Q: What does HSE06 hybrid DFT give for hexagonal VCsBr3 in P63/mmc (remark: not the ground state)?
A: The theoretical largest gap near EF is 3.360 eV, the theoretical energy of the lowest unoccupied state relative to the highest occupied state is 3.360 eV and the largest local spin magnetic moment μ_spin is 2.669 Bohr magnetons.
In experiments on VCsBr3 (P63/mmc), the ordered moment is 1.87 μB (for V, neutron diffraction).